Simulation summary

compound	space group	system	experiment	method	remark	result
monoclinic ordered W0.5Mo0.5Si2	P2	+1.5% biaxial strain in the (100) plane, other dimensions held	-	PBE0	doubtful: the step to a band edge, which was taken from another method's bands, may not hold here	calculated smallest direct gap 1.707 eV
orthorhombic In3GaPSb3	Amm2	-	-	PET-MAD-S 1.6 (machine-learned potential)	without LO-TO splitting	highest zone-center phonon 290 cm⁻¹
tetragonal KYMo2O6 (potassium yttrium molybdenum oxide)	P4/mmm	-	-	GGA-PBEsol	-	density 5.744 g/cm³; mean distance to the nearest neighbour 2.106 Å; lattice constant a 3.933 Å; lattice constant c 7.772 Å; mean distance from the Mo site to its 6 nearest neighbours 1.966 Å
tetragonal ordered Hf0.75Zr0.25O2	P-42m	-1% uniaxial strain along [001]	-	GGA-PBEsol	without LO-TO splitting	highest zone-center phonon 710 cm⁻¹
K2TaNbO6	R3m	-2.25% biaxial strain in the (0001) plane	-	GGA-PBE	doubtful	hole mass (harmonic mean over directions) 1.477 m_e
tetragonal Sr2RuNbO6 (strontium ruthenium niobium oxide)	P4/mmm	-4.5% biaxial strain in the (001) plane	-	GGA-PBE	doubtful	density of states within about 0.2 eV of the Fermi level 0.336 states/eV per atom; spin polarisation near the Fermi level -3.70 %; largest spin moment on one atom 0.416 μB
ordered GaSe0.5S0.5	-	sheet	-	PBE+D3(BJ)	doubtful	electron affinity 3.69 eV
trigonal MgCdZn2O4 (magnesium cadmium zinc oxide)	P3m1	-	-	GGA-PBE	-	lowest optical phonon at the zone centre (negative if imaginary) 47.48 cm⁻¹
Bi2S3 (bismuth sulfide)	-	sheet	-	LDA	-	ionization energy 6.54 eV
monoclinic RhCu3Al8 intermetallic	C2	+2.4% biaxial strain in the (001) plane	-	MACE-MPA-0 (machine-learned potential)	-	energy relative to the unstrained cell 8.586 meV/atom; mean in-plane stress, positive in tension 3.657 GPa
orthorhombic CoPt3Cu3 intermetallic	Imm2	+2.25% biaxial strain in the (001) plane, other dimensions held	-	SevenNet-l3i5 (machine-learned potential)	-	energy relative to the unstrained cell 16.47 meV/atom; mean in-plane stress, positive in tension 8.131 GPa
Hf2SnGeO8	Immm	-	-	r²SCAN	doubtful: it includes the strain energy of another functional's geometry	formation energy -2.84 eV per atom
monoclinic Pt3NiGe2Si2	Pm	-	-	GGA-PBEsol	-	density of states within about 0.2 eV of the Fermi level 0.276 states/eV per atom
trigonal ordered Ga0.5Al0.5Sb	P3m1	+1.5% uniaxial strain along [1-100], other dimensions held	-	LDA	-	mean distance to the nearest neighbour 2.644 Å; shortest distance from Al to its first shell of neighbours 2.650 Å; longest distance from Al to its first shell of neighbours 2.673 Å
rhombohedral ordered AlP0.5As0.5	R3m	+1% biaxial strain in the (0001) plane	-	GFN1-xTB (tight binding)	-	energy relative to the unstrained cell 1.901 meV/atom; mean in-plane stress, positive in tension 1.394 GPa
monoclinic Nb2Se3 (niobium selenide)	P21/m	-1% biaxial strain in the (001) plane	unstrained Nb2Se3 (P21/m): band gap 0 eV (a metal, no gap)	GFN1-xTB (tight binding)	-	calculated band gap 0.00 eV
orthorhombic Ti2N2O	Cmc21	-	-	GGA-PBEsol	-	electron effective mass 0.93 electron masses
tetragonal K2BaGeO4	I-4	-	-	AM05	-	volume 20.4 Å³ per atom
monoclinic LiNiTiO4 (lithium nickel titanium oxide)	C2/c	-	-	PBE+U	-	volume 10.3 Å³ per atom
orthorhombic ordered NiGe0.5Si0.5	Pmc21	+3% biaxial strain in the (001) plane	-	optB86b-vdW	-	calculated band gap 0.00 eV
trigonal ordered In0.5Ga0.5N	P3m1	+1.5% biaxial strain in the (0001) plane	-	GFN1-xTB (tight binding)	-	lowest optical phonon at the zone centre (negative if imaginary) 78.71 cm⁻¹
trigonal YAl5N6 (yttrium aluminum nitride)	P-3m1	at 12 GPa	-	PBE0@PBE	-	calculated band gap 1.95 eV
monoclinic Hf5ZrN6 (hafnium zirconium nitride)	P2/m	-	-	GGA-PBEsol	-	calculated band gap 0.00 eV
orthorhombic MnVO4 (manganese vanadium oxide)	Imma	-	-	PBE+U	-	volume 11.1 Å³ per atom